Computed values

hexagonal B2V by r2SCAN+D3 → formation energy from the elements -0.80 eV/atom [observed: formation enthalpy = -48.7 kcal/mol (298 K)]
joegoldsteinite (Cr2MnS4) by r2SCAN → V/N 18.4 Å³/atom [observed: volume = 18.45 Å³/atom (diffraction)]
NiS5Ta2 in No. 63 by PBE0 → theoretical minimum direct band gap 1.24 eV [observed: band gap = 0.3 eV (single crystal, 15 K, electronic Raman scattering)]
TaPt3 in P21/m by AM05 → V/N 15.3 Å³/atom [observed: volume = 15.35 Å³/atom (diffraction)]
cubic Gd2O3 by HSE06 → theoretical bandgap energy 5.16 eV [observed: band gap = 5.3 eV (approximate)]
hauerite (MnS2) in Pa-3 by B3LYP → theoretical bandgap energy 2.72 eV [observed: band gap = 2.0 eV (approximate value quoted from Zhou et al.)]
AgSbO3 in Fd-3m by r2SCANh → theoretical minimum direct band gap 1.93 eV [observed: band gap = 2.3 eV (powder, spectroscopic ellipsometry)]
AlNdO3 perovskite in No. 167 by r2SCAN → length of lattice vector a 5.335 angstrom, c-axis lattice parameter 12.915 angstrom [observed: a = 5.321, c = 12.916 Å (powder XRD)]
A15 Nb3Sn in No. 223 by r2SCANh → formation energy from the elements -0.27 eV/atom [observed: NbSn0.3333 (alloy, Pm-3n): formation enthalpy = -21.59 kJ/mol, or -0.1678 eV/atom (298 K, Knudsen effusion mass spectrometry at high temperature)]
I6Rb2Te in No. 225 by revPBE+D3 → length of lattice vector a 11.602 angstrom
strontianite (SrCO3) in Pnma by B3LYP, Reuss's bound, as under hydrostatic pressure → bulk modulus B_0 56 GPa [observed: bulk modulus = 59 GPa (strontianite (aragonite type), single crystal, 298 K, adiabatic, from single-crystal stiffnesses, Brillouin spectroscopy)]
Tl2TeI6 in P21/c by BEEF-vdW → length of lattice vector a 8.193 angstrom, b-axis lattice constant 8.746 angstrom, c-axis lattice parameter 14.224 angstrom, β angle 124.49 ° [observed: a = 7.765, b = 8.174, c = 13.756 Å (X-ray powder diffraction, on the paper's own axes)]
Al2MgO4 spinel in No. 227 by BLYP (remark: the highest of several) → ω_LO(q → 0) 807 cm^-1
GaY in No. 63 by PBEsol → net magnetization 0.00 Bohr magnetons per atom
zinc-blende MnS by AM05 → theoretical bandgap energy 0.76 eV
rhodochrosite (MnCO3) in R-3c by r2SCAN → cohesive energy 5.61 eV/atom
CsHoTe3Zn in No. 63 by RPBE → formation energy from the elements -1.11 eV/atom
Ag2KPS4 in No. 121 by LAK → V/N 23.8 Å³/atom [observed: volume = 22.56 Å³/atom (diffraction)]
rock-salt EuSe by optB88-vdW → length of lattice vector a 6.085 angstrom [observed: a = 6.19 Å (NaCl type, 298 K)]
Mg2Si in Fm-3m, on the r2SCAN structure by r2SCAN with independent particles and G0W0's gap → high-frequency relative permittivity 12.7 [observed: electronic permittivity = 13.3 (300 K, quoted from Madelung's handbook)]
B6BrK3O10 in No. 160 by r2SCAN+D4 → length of lattice vector a 10.095 angstrom, c-axis lattice parameter 8.802 angstrom [observed: a = 10.115, c = 8.859 Å (293 K, diffraction)]
BaO6SrTi2 in No. 225, with r2SCAN cell and atomic positions by HSE06 with spin-orbit coupling → theoretical bandgap energy 3.26 eV [observed: Ba0.5Sr0.5TiO3 (alloy, Pm-3m): optical gap = 3.05 eV (film, spin-coated at 5500 rpm on Si, annealed at 850 C, Tauc plot from reflectance)]
calcite (CCaO3) by r2SCAN → ε_s 8.4 [observed: static permittivity = 8 (calcite)]
rutile F2Mg by r2SCAN+rVV10 → cohesive energy 5.07 eV/atom [observed: cohesive energy = 4.91 eV per atom (heats of formation)]
Bi2O5Sr2 in No. 62, with r2SCAN cell and atomic positions by mBJ → theoretical bandgap energy 2.99 eV
antifluorite Mg2Sn by rev-vdW-DF2 → elastic tensor component C33 74.1 GPa, elastic tensor component C44 32.5 GPa, elastic tensor component C66 32.5 GPa [observed: C44 = 36.6 GPa]
cubic CaTiO3 in Pm-3m by BEEF-vdW → formation energy from the elements -3.12 eV/atom [observed: CaTiO3 (Pnma): formation enthalpy = -1660.6 kJ/mol (298 K)]
orthorhombic InO4V by rVV10 → elastic tensor component C33 137 GPa, elastic tensor component C44 43.1 GPa, elastic tensor component C66 32.5 GPa
BN in F-43m, on the r2SCAN structure by AFQMC (remark: in a supercell of 8 atoms, carried to the infinite crystal by the RPA) → V/N 5.9 Å³/atom [observed: volume = 5.91 Å³/atom (diffraction)]
AsFe2 in No. 129 by r2SCAN+D4 → spin moment of iron 2.92 μB [observed: ordered moment = 1.28 μB (Cu2Sb type, for Fe, M(I) site)]
inverse spinel CuFe2O4 in No. 74 by r2SCAN+D3 (remark: D3 may have made this false) → net magnetization 0.14 Bohr magnetons per atom [observed: CuFe2O4 (inverse spinel): saturation moment per atom = 0.186 μB (0 K)]
C15 ScIr2 in Fd-3m by revTPSS → V/N 16.4 Å³/atom [observed: volume = 16.53 Å³/atom (diffraction)]